orthorhombic Cu$_{2}$Pd$_{3}$O$_{8}$ (copper palladium oxide) (space group Imm2, no. 44) by MACE-MPA-0 (machine-learned potential) → volume 12.1 Å3/atom
monoclinic Li$_{2}$SnF$_{6}$ (lithium tin fluoride) (space group C2/m, no. 12) by DFT-r2SCAN → volume 10.6 Å3/atom
orthorhombic LiRuO$_{2}$ (lithium ruthenium oxide) (space group Pnnm, no. 58) by DFT-r2SCAN → volume 8.7 Å3/atom
rhombohedral In$_{3}$Bi$_{3}$Se$_{8}$ (indium bismuth selenide) (space group R-3m, no. 166) by PET-OMAD-S (machine-learned potential) → volume 29.9 Å3/atom
Y2InGaAl4 (space group P4/mmm) by HSEsol → volume 19.5 Å3/atom
tetragonal LiSrBi intermetallic (space group P4/nmm, no. 129) by PET-OMAD-S (machine-learned potential) → volume 28.5 Å3/atom
rhombohedral Ta$_{5}$Ni$_{8}$ intermetallic (space group R-3m, no. 166) by r2SCAN+rVV10 → volume 13.2 Å3/atom
tetragonal Re$_{2}$WNi$_{12}$ intermetallic (space group I4/m, no. 87) by DFT-PBEsol → volume 11.1 Å3/atom
Si2AsNO (space group P21) by DFT (LDA) → volume 15.1 Å3/atom
orthorhombic SiSe2 (space group Ibam) by HSE06+D3 (remark: doubtful: it relaxed to a cell whose proportions differ from the given one's by over 8%) → volume 30.0 Å3/atom; vs lab value: volume = 28.25 Å³/atom (diffraction)
Sc6Si2C (space group Fm-3m) by DFT-PBEsol → volume 18.1 Å3/atom
β-ThSi$_{2}$ by DFT-r2SCAN → volume 20.4 Å3/atom; vs lab value: volume = 20.38 Å³/atom (diffraction)
rhombohedral Ti$_{2}$RhC (titanium rhodium carbide) (space group R-3m, no. 166) by DFT-PBEsol → volume 12.4 Å3/atom
monoclinic Cd$_{4}$ZnTe$_{5}$ (cadmium zinc telluride) (space group Cm, no. 8) by DFT-HSE06 → volume 34.0 Å3/atom
Ti2HfIr2CoGa2 (space group P-4m2) by DFT-PBEsol → volume 14.6 Å3/atom
monoclinic IrSi (iridium silicide) (space group P2$_{1}$/c, no. 14) by DFT-r2SCAN → volume 13.8 Å3/atom; vs lab value: IrSi (Pnma): volume = 13.99 Å³/atom (diffraction)